Compound	Symmetry	Case	Method	Remark	Result	experimental value
HfS$_{2}$	Fd$\bar{3}$m, No. 227	(111) in-plane biaxial strain of -2%	DFT-PBE	-	electron band mass 0.29 mₑ	-
Mo2 Nb1 Re1 S8	-	2D form, both in-plane lattice constants changed by +2%	GFN1-xTB (tight binding)	doubtful: the gap is so narrow that the bands may be inverted	electron band mass 0.70 mₑ	-
HfMo$_{2}$N$_{3}$	P$\bar{6}$m2, No. 187	(0001) in-plane biaxial strain of +1.2%	PET-MAD-S 1.6 (machine-learned potential)	-	volume per atom 10.8 Å^3/atom	-
Ni2In-type CaH$_{2}$	P6$_{3}$/mmc, No. 194	-	PW91	doubtful: it includes the strain energy of another functional's geometry	formation energy from the elements -0.54 eV atom⁻¹	CaH2 (Pnma): formation enthalpy = -186.2 kJ/mol (298 K)
YSc2Al2N5	R3m	-	DFT (LDA)	doubtful: the gap is so narrow that the bands may be crossed or inverted	calculated band gap E$_{g}$ 0.06 eV	-
HfZrTi$_{2}$O$_{8}$	I$\bar{4}$m2, No. 119	-	DFT (r2SCAN)	-	calculated E$_{g}$ (direct) 4.021 eV	-
WMo$_{3}$Te$_{8}$	Imm2, No. 44	(010) in-plane biaxial strain of +1%	rev-vdW-DF2	-	a 3.570 Å; cell length b 27.99 Å; unit-cell edge length c 6.184 Å; calculated density 8.020 g/cc; average nearest-neighbor distance ⟨d$_{NN}$⟩ 2.739 Å; shortest bond length from Mo to its first coordination sphere 2.738 Å	-
V$_{2}$O$_{5}$	-	atomically thin sheet, in-plane strain: -0.75%, biaxial	DFT-PBE	doubtful: the result may have an error that comes from the set-up or the analysis	largest V–ligand distance in the first coordination shell 1.861 Å	-
HfZrN2	P-6m2	-	DFT-PBEsol	doubtful	Fermi-surface average of v$_{F}$ 4.826 10⁵ m/s	-
TaVS5	I4mm	-	DFT-PBE	doubtful: it includes the strain energy of another functional's geometry	formation energy from the elements -0.42 eV atom⁻¹	-
VPt$_{3}$	Pm$\bar{3}$m, No. 221	(111) biaxial strain, ε$_{∥}$ = -1.5%, ε$_{⊥}$ = 0	WC	-	magnetic moment per atom 0.32 Bohr magnetons per atom	unstrained VPt3 (Pm-3m): saturation moment per atom = 0.025 μB (4.2 K, high-field magnetization to 150 kOe)
HfSnS$_{2}$Se$_{2}$	P3m1, No. 156	at 1 GPa	GW (G0W0 from PBE)	-	calculated E$_{g}$ (direct) 1.979 eV	-
PtFe3	P4/mmm	-	MACE-MPA-0 (machine-learned potential)	-	minimum optical phonon frequency ω$_{min}$ at the Γ point (imaginary modes negative) 122.9 1/cm	-
TaW$_{3}$S$_{6}$Te$_{2}$	P$\bar{6}$m2, No. 187	(0001) in-plane biaxial strain of +3%	PBE+D3(BJ)	-	a 3.360 Å; unit-cell edge length c 24.78 Å; calculated density 8.090 g/cc; average nearest-neighbor distance ⟨d$_{NN}$⟩ 2.525 Å; shortest bond length from S to its first coordination sphere 2.456 Å; largest S–ligand distance in the first coordination shell 2.482 Å	-
Cs$_{2}$YAgF$_{6}$	Fm$\bar{3}$m, No. 225	(110) in-plane biaxial strain of +3%	AM05	-	calculated E$_{g}$ (direct) 3.530 eV	-
delta′-LiAl$_{3}$	-	-	LDA (VWN)	-	density of electronic states g(E) within roughly 0.2 eV on either side of the Fermi level 0.327 states/eV per atom; Fermi-surface average of v$_{F}$ 11.57 10⁵ m/s	-
HfW$_{2}$ZrO$_{8}$	P2/m, No. 10	-	DFT-PBEsol	-	formation energy from the elements -2.58 eV atom⁻¹	-
Pb3Hg3Sb2WO14	P321	-	DFT-PBE	-	formation energy from the elements -1.09 eV atom⁻¹	-
Sn$_{2}$SSe$_{3}$	C2/m, No. 12	(100) in-plane biaxial strain of +2%	PBE+D3(BJ)	-	volume per atom 25.2 Å^3/atom	-
TiCo$_{6}$Ge$_{6}$	P6/mmm, No. 191	-	rev-vdW-DF2	-	density of electronic states g(E) within roughly 0.4 eV on either side of the Fermi level 0.779 states/eV per atom	-
SnSi$_{3}$	P3m1, No. 156	(0001) in-plane biaxial strain of -0.8%	revPBE	-	volume per atom 23.9 Å^3/atom	-
MgZnSn2O6	R3	+1.2% biaxial strain in the (0001) plane	PBE+D3	-	volume per atom 12.0 Å^3/atom	-
InGa$_{2}$P$_{3}$	I$\bar{4}$m2, No. 119	-	rev-vdW-DF2	-	calculated E$_{g}$ (direct) 0.842 eV	-
Ga$_{3}$N$_{2}$As	I$\bar{4}$m2, No. 119	(100) in-plane biaxial strain of -4.5%	AM05	-	density of electronic states g(E) within roughly 0.2 eV on either side of the Fermi level 0.118 states/eV per atom; strain energy 45.19 meV per atom; average in-plane stress (tensile positive) -11.11 GPa	-